Calculated properties

RuMo in R-3m
functional: DFT-PBEsol
resistivity from phonons at 300 K (in the basal plane): 13.59 μΩ cm
resistivity from phonons at 300 K (along c): 19.55 μΩ cm
electron-phonon coupling constant λ: 1.073
electrons' mean free path at 300 K: 4.149 nm

tantalum arsenide TaAs2 in #139
functional: DFT-PBEsol
resistivity from phonons at 300 K (in the basal plane): 13.18 μΩ cm
resistivity from phonons at 300 K (along c): 13.71 μΩ cm
electron-phonon coupling constant λ: 0.762
electrons' mean free path at 300 K: 6.422 nm

zirconium hafnium carbide Zr2HfC in #194, lattice fixed to that of Zr2RuC
functional: DFT-PBEsol
resistivity from phonons at 300 K (in the basal plane): 17.15 μΩ cm
resistivity from phonons at 300 K (along c): 17.18 μΩ cm
electron-phonon coupling constant λ: 0.277
electrons' mean free path at 300 K: 10.12 nm

D022 TaNi3 in #139
functional: DFT-PBEsol
resistivity from phonons at 300 K (in the basal plane): 8.386 μΩ cm
resistivity from phonons at 300 K (along c): 12.40 μΩ cm
electron-phonon coupling constant λ: 0.151
electrons' mean free path at 300 K: 14.71 nm

hcp Sc in #194, under 3 GPa
functional: DFT-PBEsol
resistivity from phonons at 300 K (in the basal plane): 60.45 μΩ cm
resistivity from phonons at 300 K (along c): 23.61 μΩ cm
electron-phonon coupling constant λ: 0.530
electrons' mean free path at 300 K: 2.276 nm
experimental value: Sc (P63/mmc) at ambient pressure: resistivity = 70.9 μΩ cm (in the basal plane, 295 K, handbook value); Sc (α, P63/mmc) at ambient pressure: resistivity = 26.9 μΩ cm (single crystal, along c, 298 K)

Nb2CP MAX phase
functional: DFT-PBEsol
resistivity from phonons at 300 K (in the basal plane): 16.27 μΩ cm
resistivity from phonons at 300 K (along c): 14.26 μΩ cm
electron-phonon coupling constant λ: 0.399
electrons' mean free path at 300 K: 8.542 nm

α-Zr
functional: DFT (r2SCAN)
resistivity from phonons at 300 K (in the basal plane): 44.47 μΩ cm
resistivity from phonons at 300 K (along c): 37.92 μΩ cm
electron-phonon coupling constant λ: 0.529
electrons' mean free path at 300 K: 3.930 nm
experimental value: resistivity = 42.4 μΩ cm (295 K), resistivity = 41 μΩ cm (293 K, soft), electron–phonon coupling constant = 0.41 (empirical value)

intermetallic NbMo in #123, superlattice period 3 + 3
functional: DFT-PBEsol
resistivity from phonons at 300 K (in the basal plane): 5.572 μΩ cm
resistivity from phonons at 300 K (along c): 7.126 μΩ cm
electron-phonon coupling constant λ: 0.330
electrons' mean free path at 300 K: 13.02 nm

intermetallic BaAu5 in #191
functional: DFT-PBEsol
resistivity from phonons at 300 K (in the basal plane): 37.09 μΩ cm
resistivity from phonons at 300 K (along c): 12.64 μΩ cm
electron-phonon coupling constant λ: 0.461
electrons' mean free path at 300 K: 6.896 nm

ordered W0.5Mo0.5N in #187, lattice fixed to that of TiMoN2
functional: DFT-PBEsol
resistivity from phonons at 300 K (in the basal plane): 21.34 μΩ cm
resistivity from phonons at 300 K (along c): 14.48 μΩ cm
electron-phonon coupling constant λ: 1.163
electrons' mean free path at 300 K: 3.194 nm

V2AlC MAX phase, under 3 GPa
functional: DFT-PBEsol
resistivity from phonons at 300 K (in the basal plane): 11.90 μΩ cm
resistivity from phonons at 300 K (along c): 50.12 μΩ cm
electron-phonon coupling constant λ: 0.272
electrons' mean free path at 300 K: 8.201 nm
experimental value: V2AlC (P63/mmc) at ambient pressure: resistivity = 26 μΩ cm (295 K), resistivity = 25 μΩ cm (300 K)

hexagonal close-packed Mg, ε_biax = +1.5% in the (0001) plane
functional: DFT (r2SCAN)
resistivity from phonons at 300 K (in the basal plane): 4.519 μΩ cm
resistivity from phonons at 300 K (along c): 4.155 μΩ cm
electron-phonon coupling constant λ: 0.242
electrons' mean free path at 300 K: 25.64 nm
experimental value: unstrained Mg (P63/mmc): resistivity = 4.58 μΩ cm (single crystal, in the basal plane, 293 K), electron–phonon coupling constant = 0.35 (empirical, from tunnelling, Tc and specific heat); unstrained Mg (hcp, P63/mmc): resistivity = 3.85 μΩ cm (single crystal, along c, 293 K)

hcp Cd
functional: DFT (r2SCAN)
resistivity from phonons at 300 K (in the basal plane): 9.342 μΩ cm
resistivity from phonons at 300 K (along c): 13.46 μΩ cm
electron-phonon coupling constant λ: 0.596
electrons' mean free path at 300 K: 12.88 nm
experimental value: resistivity = 6.8 μΩ cm (hexagonal, single crystal, in the basal plane, 293 K), resistivity = 7.79 μΩ cm (single crystal, along c, at normal temperature), electron–phonon coupling constant = 0.38 (by McMillan's formula, inverted McMillan formula from Tc and the Debye temperature)

intermetallic Au2PdIn in #156
functional: DFT-PBEsol
remark: doubtful
resistivity from phonons at 300 K (in the basal plane): 12.14 μΩ cm
electron-phonon coupling constant λ: 0.384
electrons' mean free path at 300 K: 10.04 nm

AlB2-type TiB2
functional: DFT (r2SCAN)
resistivity from phonons at 300 K (in the basal plane): 6.361 μΩ cm
resistivity from phonons at 300 K (along c): 8.011 μΩ cm
electron-phonon coupling constant λ: 0.124
electrons' mean free path at 300 K: 37.54 nm
experimental value: resistivity = 9 μΩ cm (298 K), resistivity = 6.5 μΩ cm (single crystal, along c, 293 K)

calcium rhodium phosphide CaRh2P2 in #139
functional: DFT-PBEsol
resistivity from phonons at 300 K (in the basal plane): 86.95 μΩ cm
resistivity from phonons at 300 K (along c): 31.97 μΩ cm
electron-phonon coupling constant λ: 0.508
electrons' mean free path at 300 K: 5.329 nm